Computed values

MS2 gives zincblende boron phosphide (#216) a ΔEf of -0.54 eV/atom. Experiment gives BP (F-43m) a formation enthalpy of -115 kJ/mol, or -0.598 eV per atom (give or take 0.024, from β-rhombohedral boron and white phosphorus, at 298 K, by fluorine combustion calorimetry).

vdW-DF3-opt2 predicts that Pd2ZrGa (#225) has a ΔEf of -0.73 eV/atom.

RPBE predicts that manganese phosphorus trisulfide (#12) (remark: it relaxed far from the starting structure) has a ΔEf of -0.41 eV/atom.

DFT-HSE06 predicts that chalcopyrite AgFeSe2 has a ΔEf of -0.41 eV/atom.

r²SCAN+D4 gives cubic aluminum antimonide a ΔEf of -0.24 eV/atom. Experimentally, AlSb (F-43m) has a formation enthalpy of -12.034 kcal/mol (298 K).

r²SCAN+D4 predicts that Sc5Si3 (#193) has a ΔEf of -0.83 eV/atom. In the lab, it shows a formation enthalpy of -719.1 kJ/mol (solute-solvent drop calorimetry at 1473 K).

AM05 gives GdSi (Pnma) a ΔEf of -0.88 eV/atom.

B3LYP gives cesium manganese tribromide (#194) a ΔEf of -1.65 eV/atom.